Calculated properties

hexagonal CdHgBiF (space group P-6m2, no. 187) / PBE+D3(BJ) / density ρ 7.713 g/cm³ / average nearest-neighbor distance 2.783 Å / unit-cell parameter a 4.820 Å / cell parameter along the c axis 5.788 Å / mean bond length between the Bi site and its 5 nearest neighbours 2.827 Å
TiSeTe, 2D form / HSE06 (remark: doubtful: this k-mesh is coarse for a metal) / work function 4.91 eV
monoclinic HfVO4 (space group P21, no. 4), ferromagnetic order / PBE+U / largest single-site spin moment (m_max) 1.045 μB
monoclinic AlGa5N6 (space group Cm, no. 8) / PBE / volume 11.6 A^3/atom
cubic VFe2Al (space group Fm-3m, no. 225) / SevenNet-l3i5 (machine-learned potential) / volume 11.6 A^3/atom
rhombohedral In2TeS (space group R-3m, no. 166) / PET-OMat-S (machine-learned potential) / min. optical phonon freq. at Γ (imag. as negative) 15.58 cm⁻¹
orthorhombic SiGe (space group Pmma, no. 51) / PBE / volume 22.1 A^3/atom
wurtzite BeTe / PBEsol / E_form -0.35 eV atom⁻¹
hexagonal Au2AlPbO4 (space group P-6m2, no. 187) / PBE / N(E) within ~0.4 eV of E_F 0.243 states/eV per atom
rhombohedral GaBAs2 (space group R3m, no. 160) / r2SCAN / min. optical phonon freq. at Γ (imag. as negative) 90.61 cm⁻¹
α-cristobalite-like CO2 / PET-OMAD-S (machine-learned potential) (remark: without LO-TO splitting) / highest-frequency Γ mode without LO–TO splitting 1237 cm⁻¹; vs expt.: CO2 (alpha-CO2 (cubic), Pa-3): highest zone-centre phonon 2344 cm⁻¹ (film, 65 K, infrared transmission spectroscopy)
monoclinic CdMnSeTe (space group Cm, no. 8), +1.5% [100] uniaxial strain, lateral dimensions fixed / HSE06 / calculated energy gap 1.53 eV
SrHfO3 (space group Pnma), +2.4% biaxial strain in the (001) plane / PBEsol (remark: doubtful) / E_strained − E_unstrained 13.30 meV per atom
Zr7P4O8 (space group P-1), +0.5% uniaxial strain along [010] / PBEsol / volume 15.8 A^3/atom
trigonal VSn2S6 (space group P-3m1, no. 164), +3% [0001] uniaxial strain, lateral dimensions fixed / rev-vdW-DF2 / average nearest-neighbor distance 2.522 Å / smallest first-neighbour distance of tin 2.564 Å / longest Sn–neighbour distance in the first coordination sphere 2.564 Å
tetragonal IrPtAl2 (space group P4/mmm, no. 123), (001) in-plane biaxial strain of +3%, no out-of-plane cell relaxation / PBE / N(E) within ~0.2 eV of E_F 0.278 states/eV per atom / mean Fermi velocity ⟨v_F⟩ 7.556 10⁵ m/s / E_strained − E_unstrained 33.73 meV per atom / mean in-plane stress σ_∥ (positive = tensile) 11.68 GPa